Task: estimate the HSE06 hybrid DFT result for hexagonal Al3Cu2Y in P6/mmm (remark: without LO-TO splitting).
Answer: top optical phonon 459 cm-1

Q: What does DFT (PBEsol) give for trigonal ZnCdMg4O6 in P-3m1 (uniaxially strained by -1.6% along [0001]) (remark: without LO-TO splitting)?
A: The top optical phonon is 646 cm-1.

Task: estimate the r2SCAN meta-GGA result for CdZnSi2SbP3 in P1 (at 2 GPa) (remark: without LO-TO splitting).
Answer: top optical phonon 484 cm-1

Task: estimate the MACE-MPA-0 (machine-learned potential) result for trigonal MgHg5S4Te2 in P3m1 (remark: without LO-TO splitting).
Answer: top optical phonon 280 cm-1

Q: What does HSE06 hybrid DFT give for trigonal ordered PtSi0.5Ge1.5 in P3m1 (cell parameters taken from Sn2SiGe3) (remark: doubtful: a control may not isolate what it is meant to, or may not be quite as described; without LO-TO splitting)?
A: The top optical phonon is 362 cm-1.

Task: estimate the HSE06 hybrid DFT result for monoclinic LaSr2NaSe4 in P2/m (cell parameters taken from NaSr2LaS4) (remark: without LO-TO splitting).
Answer: top optical phonon 209 cm-1

Q: What does HSE06+D3 give for monoclinic TlCl2Br in Cm (under 1.5 GPa pressure) (remark: without LO-TO splitting)?
A: The top optical phonon is 252 cm-1.

Task: estimate the r2SCAN+D3(BJ) result for orthorhombic arsenic(III) fluoride in Pna2_1 (under 4.5 GPa pressure) (remark: without LO-TO splitting).
Answer: top optical phonon 707 cm-1

Task: estimate the DFT (PBEsol) result for HfZrAg2Cu2Al2 in P-4m2 (remark: without LO-TO splitting).
Answer: top optical phonon 261 cm-1

Q: What does r2SCAN meta-GGA give for rhombohedral Al3B2P3As2 in R3m (biaxially strained by +1.5% in the (0001) plane, cell otherwise fixed) (remark: without LO-TO splitting)?
A: The top optical phonon is 735 cm-1.

Q: What does PET-OMat-S (machine-learned potential) give for monoclinic GaTlRb2Se6 in Cm (remark: doubtful: it relaxed to a cell whose proportions differ from the given one's by over 8%; without LO-TO splitting)?
A: The top optical phonon is 187 cm-1.

Task: estimate the DFT-LDA result for rhombohedral YLiOSe in R3m (remark: without LO-TO splitting).
Answer: top optical phonon 385 cm-1

Task: estimate the r2SCAN+D3(BJ) result for TiSn2S3Se3 in P3m1 (remark: without LO-TO splitting).
Answer: top optical phonon 345 cm-1

Q: What does PET-OMAD-S+D3(BJ) (machine-learned potential) give for Ag3AuSe2 in R32 (remark: without LO-TO splitting)?
A: The top optical phonon is 238 cm-1.

Q: What does r2SCAN meta-GGA give for B20 cobalt monosilicide (uniaxially strained by +1.5% along [111]) (remark: without LO-TO splitting)?
A: The top optical phonon is 440 cm-1.
When unstrained CoSi (B20 cubic, P213) is measured, the highest zone-centre phonon is 423.4 cm⁻¹ (single crystal, 40 K, inelastic neutron scattering).

Q: What does PET-OMat-S (machine-learned potential) give for CuZnGa in P-62m (remark: without LO-TO splitting)?
A: The top optical phonon is 199 cm-1.

Task: estimate the r2SCAN meta-GGA result for orthorhombic In3PAsN in Imm2 (remark: without LO-TO splitting).
Answer: top optical phonon 409 cm-1

Task: estimate the DFT (PBEsol) result for tetragonal B7N5P2 in I-4m2 (remark: without LO-TO splitting).
Answer: top optical phonon 1117 cm-1

Q: What does DFT (PBEsol) give for rhombohedral AlNaS2 in R-3m (remark: doubtful; without LO-TO splitting)?
A: The top optical phonon is 439 cm-1.

Q: What does PET-OMAD-S (machine-learned potential) give for B19′ TiNi (uniaxially strained by -2% along [100]) (remark: without LO-TO splitting)?
A: The top optical phonon is 259 cm-1.

Q: What does r2SCAN+rVV10 give for orthorhombic stannous oxide in Pmn2_1 (-1% biaxial strain parallel to (001)) (remark: without LO-TO splitting)?
A: The top optical phonon is 533 cm-1.

Task: estimate the HSE06 hybrid DFT result for rutile NbO2 in P42/mnm (on the lattice of MoO2) (remark: without LO-TO splitting).
Answer: top optical phonon 617 cm-1

Q: What does DFT (PBEsol) give for orthorhombic Zn2SnBe2Te5 in Imm2 (remark: without LO-TO splitting)?
A: The top optical phonon is 489 cm-1.

Task: estimate the MACE-MPA-0 (machine-learned potential) result for Mn7S3Te4 in Imm2 (remark: not the ground state; without LO-TO splitting).
Answer: top optical phonon 278 cm-1

Q: What does r2SCAN+D3(BJ) give for monoclinic arsenic tritelluride (-2% biaxial strain parallel to (001)) (remark: without LO-TO splitting)?
A: The top optical phonon is 205 cm-1.
Experimentally, unstrained As2Te3 (alpha, monoclinic, C2/m) has a highest zone-centre phonon of 200 cm⁻¹ (powder, 300 K, Raman spectroscopy).

Q: What does r2SCAN meta-GGA give for monoclinic LaCa4B3O10 in Cm (under 2.5 GPa pressure) (remark: without LO-TO splitting)?
A: The top optical phonon is 1355 cm-1.

Q: What does DFT (PBEsol) give for hexagonal C40 titanium disilicide (remark: without LO-TO splitting)?
A: The top optical phonon is 393 cm-1.

Q: What does PET-OMat-S (machine-learned potential) give for cubic FeSc3O in Pm-3m (remark: without LO-TO splitting)?
A: The top optical phonon is 434 cm-1.

Task: estimate the PET-OMat-S (machine-learned potential) result for rhombohedral Sn5SSe2Te2 in R3m (cell parameters taken from Pb5SSe2Te2) (remark: without LO-TO splitting).
Answer: top optical phonon 184 cm-1

Q: What does DFT-LDA give for trigonal SnZrSSe3 in P3m1 (under 2 GPa pressure) (remark: without LO-TO splitting)?
A: The top optical phonon is 306 cm-1.

Q: What does r2SCAN meta-GGA give for Nb2FeNiSn2 in I-42d (remark: without LO-TO splitting)?
A: The top optical phonon is 289 cm-1.

Q: What does SG4 give for HfRuRhIn in F-43m (remark: without LO-TO splitting)?
A: The top optical phonon is 201 cm-1.